First-principles data

At the DFT-PBEsol level, RaAg2SiS4 [I-42m] shows a bulk modulus of 57 GPa.
According to DFT-r2SCAN, CaRu3B2 [P6/mmm] has an atomic volume of 13 Å³/atom.
According to DFT-PBEsol, Rh10ScZr [C2/m] (-2.25% [100] uniaxial strain, lateral dimensions fixed) has a theoretical E_gap of 0.0 eV.
According to DFT-HSE06, ZrTiZn [P4/mmm] has a bulk modulus of 111 GPa.
At the GW (G0W0@HSE06) level, GaScN2 [P-3m1] shows a theoretical E_gap of 1.7 eV.
At the DFT-PBEsol level, Ti2Zr3Mg [P4/mmm] shows an atomic volume of 20 Å³/atom.
At the DFT-PBEsol level, Al2GaScN4 [P2/m] shows a theoretical smallest direct gap of 1.767 eV.
According to DFT-HSE06, Ag3Sn [P63/mmc] (remark: doubtful: it includes the strain energy of another functional's geometry) has a formation energy from the elements of 0.0 eV atom⁻¹. Experimentally, Ag3Sn (Pmmn) has a formation enthalpy of -18.76 kJ/mol, or -0.04862 eV/atom (298.15 K, solid-state EMF at 327-427 K).
At the DFT-PBEsol level, SnCdPb2Te4 [R3m] (+2% [0001] uniaxial strain) shows a min. optical phonon freq. at Γ (imag. as negative) of 41.84 cm⁻¹.
According to CHGNet 0.3.0 (machine-learned potential), AlAgSe2 [P3m1] (-1.5% [1-100] uniaxial strain) (remark: without LO-TO splitting) has a maximum zone-center phonon frequency (no LO-TO splitting) of 267 cm⁻¹.
At the DFT-PBEsol level, LaBiO2Se [P21/m] (+1.5% uniaxial strain along [001]) shows a ΔE vs. the undeformed cell of 1.528 meV per atom and a stress along the uniaxial loading direction (positive for tension) of 1.579 GPa.
At the DFT-PBEsol level, B2NP [P3m1] (biaxially strained by +1% in the (10-10) plane) shows an atomic volume of 9 Å³/atom.
At the r2SCAN+SOC level, SnZn2SiAs4 [I-42m] shows a formation energy from the elements of -0.3 eV atom⁻¹.
At the DFT-r2SCAN level, Ni2LaSi [Pmmn] shows a ρ of 6.763 g/cc, an average distance from each atom to its closest neighbor of 2.487 angstrom, a length of lattice vector a of 3.992 angstrom, a lattice parameter b of 6.415 angstrom, a lattice constant c of 5.454 angstrom and a mean La-site bond distance (CN = 14) of 3.216 angstrom.
According to DFT-r2SCAN, Cu3Zr3SiGe2 [P-62m] has an atomic volume of 16 Å³/atom.
According to DFT-r2SCAN, Al3Ru4W [I4/mmm] (-0.75% [100] uniaxial strain) has a mean density of states in a window of roughly ±0.2 eV centred on EF of 0.295 states/eV per atom and a stress along the uniaxial loading direction (positive for tension) of -2.666 GPa.
At the DFT-PBEsol level, Cd3Be2Se2Te3 [Imm2] (under an applied pressure of 2 GPa) (remark: without LO-TO splitting) shows a maximum zone-center phonon frequency (no LO-TO splitting) of 494 cm⁻¹.
At the DFT-PBEsol level, Zn3Be2S3Te2 [R3m] (remark: without LO-TO splitting) shows a maximum zone-center phonon frequency (no LO-TO splitting) of 601 cm⁻¹.
At the DFT-PBEsol level, Hg2Be2STe3 [Pmm2] (biaxially strained by -1% in the (001) plane) (remark: without LO-TO splitting) shows a maximum zone-center phonon frequency (no LO-TO splitting) of 493 cm⁻¹.
At the DFT-PBEsol level, HfSc2Zn [P4/mmm] (lattice parameters set to MgSc2Hf values) shows a phonon contribution to the basal-plane electrical resistivity at room temperature of 65.11 uOhm cm, a 300 K lattice-scattering resistivity along c of 118.3 uOhm cm, a λe-ph of 0.628 and an electronic mean free path at room temperature of 2.351 nm.
At the SevenNet-l3i5 (machine-learned potential) level, Mg6S3OSe2 [P1] shows an atomic volume of 22 Å³/atom.
According to DFT-HSE06, K2FeGeTe4 [I-42m] (remark: doubtful: the cell isn't fully relaxed) has a magnetization M of 0.5 μB per atom.
At the DFT-r2SCAN level, TaBi2NaO6 [R3] shows a formation energy from the elements of -2.0 eV atom⁻¹.
At the OFR2 level, SnAu5 [R32] (under an applied pressure of 20 GPa) shows an atomic volume of 16 Å³/atom. When SnAu5 (R32) at ambient pressure is measured, the volume is 17.88 Å³/atom (diffraction).
According to DFT-HSE06, MgB2GeN4 [I-42m] (+2.4% [100] uniaxial strain) has a theoretical E_gap of 4.3 eV.
According to DFT (LDA), In2Ga3P4Sb [Cm] has an atomic volume of 23 Å³/atom.
At the DFT-r2SCAN level, SnPb5Te6 [P-3m1] shows a formation energy from the elements of -0.5 eV atom⁻¹.
According to DFT-r2SCAN, Pb2O3 [P21/c] (+2% uniaxial strain along [100]) has a theoretical smallest direct gap of 1.532 eV.
At the MS1 level, Mg3BN3 [P63/mmc] (-1.5% biaxial strain in the (0001) plane) shows a ΔE vs. the undeformed cell of 4.550 meV per atom and an avg. in-plane stress (+ = tension) of -3.656 GPa.
According to SevenNet-0 (machine-learned potential), Ni2Ga2Ge [P-3m1] has a min. optical phonon freq. at Γ (imag. as negative) of 90.21 cm⁻¹.
At the DFT-HSE06 level, ZnSrLiF6 [P312] (biaxially strained by +0.75% in the (0001) plane) shows a theoretical E_gap of 0.0 eV.
According to RS-DDH, LuAsO4 [P2/c] (lattice parameters set to LuVO4 values) has a theoretical E_gap of 5.3 eV.